Simulation summary

Task: estimate the r2SCAN result for a (101)-oriented Sm₂Ti₂O₅S₂ surface in I4/mmm (3.7 Å slab).
Answer: ionisation energy 5.7 eV

Task: estimate the PBEsol result for a (110)-oriented TiS surface in I4₁md (11.3 Å slab).
Answer: ionisation energy 3.2 eV

Task: estimate the HSE06 result for a (10-10)-oriented CsVI₃ surface in P6₃/mmc (13.8 Å slab) (remark: not the ground state).
Answer: ionisation energy 5.1 eV

Q: What does rVV10 give for a 2D slab of SrPb₂O₂Cl₂ in C2/m (2L)?
A: The ionisation energy is 6.1 eV.

Q: What does HSE06 give for the (010) surface of Rb2NiS2 in Immm (10.7 Å film)?
A: The ionisation energy is 4.5 eV.

Task: estimate the HSE06 result for the (11-20) surface of CsNaPH in P3m1 (20.3 Å film).
Answer: ionisation energy 3.3 eV

Q: What does r2SCAN+D3(BJ) give for a sheet of NbO2I in Pnma (2 layers)?
A: The ionisation energy is 5.9 eV.

Q: What does PBEsol give for a film with its surfaces parallel to the (100) planes of Ba₂CdB₂O₆ (roughly 8 Å in thickness, outermost Ba sites occupied by Sr)?
A: The ionisation energy is 4.8 eV.

Task: estimate the HSE06 result for the (10-10) surface of MgCdZnS3 in P63mc (3.4 Å film).
Answer: ionisation energy 5.6 eV

Task: estimate the HSE06 result for the (110) surface of RuSbAs in P21/c (12.4 Å film).
Answer: ionisation energy 4.9 eV

Task: estimate the HSE06 result for a (001)-oriented antiferroelectric NaCN surface (19.4 Å slab).
Answer: ionisation energy 8.2 eV

Q: What does rev-vdW-DF2 give for a 2D slab of GeSSe in P2₁/c (number of layers: 1)?
A: The ionisation energy is 6.0 eV.

Task: estimate the rSCAN result for a (100)-oriented Hg₃SeTe₂ surface in I-4m2 (4.5 Å slab).
Answer: ionisation energy 5.3 eV

Q: What does LDA give for a (010)-oriented GaAl₂Sb₃ surface in Cc (19.5 Å slab)?
A: The ionisation energy is 4.9 eV.

Q: What does r2SCAN+D3(BJ) give for the (001) surface of Ba2Si in Pnma (10.0 Å film)?
A: The ionisation energy is 2.0 eV.

Task: estimate the N12 result for a (110)-oriented Sr₂P₂O₇ surface in C2/m (17.0 Å slab).
Answer: ionisation energy 5.3 eV

Task: estimate the r2SCAN+D3(BJ)+SOC result for a (010)-oriented LuH₂O₂Cl surface in P2₁/m (3.5 Å slab).
Answer: ionisation energy 6.9 eV

Task: estimate the HISS result for the (10-10) surface of wurtzite CdO in P63mc (12.6 Å film).
Answer: ionisation energy 6.6 eV

Task: estimate the r2SCAN result for a (100)-oriented BaH₂TeO₂F₄ surface in Pmn2₁ (16.4 Å slab).
Answer: ionisation energy 7.2 eV

Q: What does HSE06 give for a (100)-oriented Mg₂SnSiP₄ surface in I-4 (14.5 Å slab)?
A: The ionisation energy is 5.3 eV.

Q: What does r2SCAN give for a (100)-oriented Pb₃Sn₂SSe₄ surface in I4/mmm (8.5 Å slab)?
A: The ionisation energy is 4.6 eV.

Q: What does HSE06 give for a (100)-oriented GaAl₄Sb₅ surface in I-4m2 (8.7 Å slab)?
A: The ionisation energy is 5.2 eV.

Task: estimate the r2SCAN result for a (100)-oriented Mg₂HfO₄ surface in C2/m (21.1 Å slab).
Answer: ionisation energy 6.6 eV

Q: What does PBEsol give for a (11-20)-oriented CdZn₃Se₂Te₂ surface in R3m (8.4 Å slab)?
A: The ionisation energy is 5.4 eV.

Task: estimate the r2SCAN result for a film with its surfaces parallel to the (010) planes of SrSn₂Se₃ (≈11-Å-thick layer, indices in the ordered crystal's lattice basis) (remark: doubtful: this method may have relaxed the cell to another structure than the given one).
Answer: ionisation energy 4.9 eV

Q: What does r2SCAN give for the (111) surface of Rb2ReI6 in Fm-3m (19.4 Å film) (remark: not the ground state)?
A: The ionisation energy is 5.7 eV.

Task: estimate the r2SCAN result for a (11-20)-oriented SrMnTeO₆ surface in P312 (5.1 Å slab).
Answer: ionisation energy 6.5 eV

Task: estimate the HISS result for the (100) surface of SnS in I4/m (16.6 Å film).
Answer: ionisation energy 5.8 eV
Measurements on SnS (orthorhombic (GeS-type, Pnma)) find an ionisation energy of 4.87 eV ((100) face, XPS secondary cut-off).

Task: estimate the rMS-RPBEl result for a (100)-oriented Cd₂ZnSeTe₂ surface in Cmc2₁ (13.2 Å slab).
Answer: ionisation energy 5.3 eV

Q: What does PBEsol give for a (11-20)-oriented GaAl₂BP₄ surface in P3m1 (7.4 Å slab)?
A: The ionisation energy is 5.4 eV.

Task: estimate the HISS result for a film with its surfaces parallel to the (001) planes of RbNaCdO₂ (roughly 7 angstroms thick, using the ordered phase's crystallographic axes, outermost rubidium atoms replaced by thallium).
Answer: ionisation energy 5.1 eV

Q: What does HSEsol give for a (110)-oriented Tl₂WCl₄Br₂ surface in C2/m (11.4 Å slab)?
A: The ionisation energy is 4.9 eV.